Computed values

RuZn (P4/nmm) | DFT (r2SCAN) | calculated bandgap energy: 0.0 eV
As$_{4}$Ga$_{4}$HgS (R3m, rhombohedral) | hybrid DFT (HSE06) | calculated bandgap energy: 1.0 eV
CN$_{2}$Na$_{2}$ (C2/m, monoclinic) | DFT (r2SCAN) | calculated bandgap energy: 3.8 eV
HHgS (P2$_{1}$/c, monoclinic) | hybrid DFT (HSE06) | calculated bandgap energy: 2.5 eV
Hf$_{5}$Si$_{3}$ (P6$_{3}$/mcm, hexagonal) | DFT (r2SCAN) | calculated bandgap energy: 0.0 eV
Al$_{2}$GeTe (I-42d, tetragonal) | HSE06 with spin-orbit coupling | calculated bandgap energy: 1.4 eV
Cu$_{2}$GeSe$_{4}$Sr (Ama2, orthorhombic) | DFT (r2SCAN) | calculated bandgap energy: 0.9 eV
Ag$_{2}$O$_{7}$W$_{2}$ (P-1, triclinic) | hybrid DFT (HSE06) | calculated bandgap energy: 2.8 eV
Cs2K2OI2 (I4/mmm) | DD-r2SCANH with spin-orbit coupling | calculated bandgap energy: 4.2 eV
Ag$_{2}$GeS$_{3}$ (Cmc2$_{1}$, orthorhombic) | DD-RSH-CAM with spin-orbit coupling | calculated bandgap energy: 2.0 eV; vs expt.: band gap 1.98 eV (optical absorption edge)
Mg$_{3}$O$_{8}$Ta$_{2}$ (I4$_{1}$/a, tetragonal) | G0W0 with spin-orbit coupling | calculated bandgap energy: 6.7 eV
SeSi (Cmc2$_{1}$, orthorhombic) | hybrid DFT (HSE06) | calculated bandgap energy: 0.9 eV
CaO$_{2}$Zn (Pmc2$_{1}$, orthorhombic) | hybrid DFT (HSE06) | calculated bandgap energy: 3.6 eV
SiTe (Pnma, orthorhombic) | hybrid DFT (HSE06) | calculated bandgap energy: 0.3 eV; vs expt.: SiTe (amorphous): optical gap 1.24 eV (mobility edge to mobility edge transition, pump-probe reflectivity)
Ac$_{2}$C$_{2}$I (C2/c, monoclinic) | hybrid DFT (HSE06) | calculated bandgap energy: 0.0 eV
CLa$_{2}$ (R-3m, rhombohedral) | DFT (r2SCAN) | calculated bandgap energy: 0.0 eV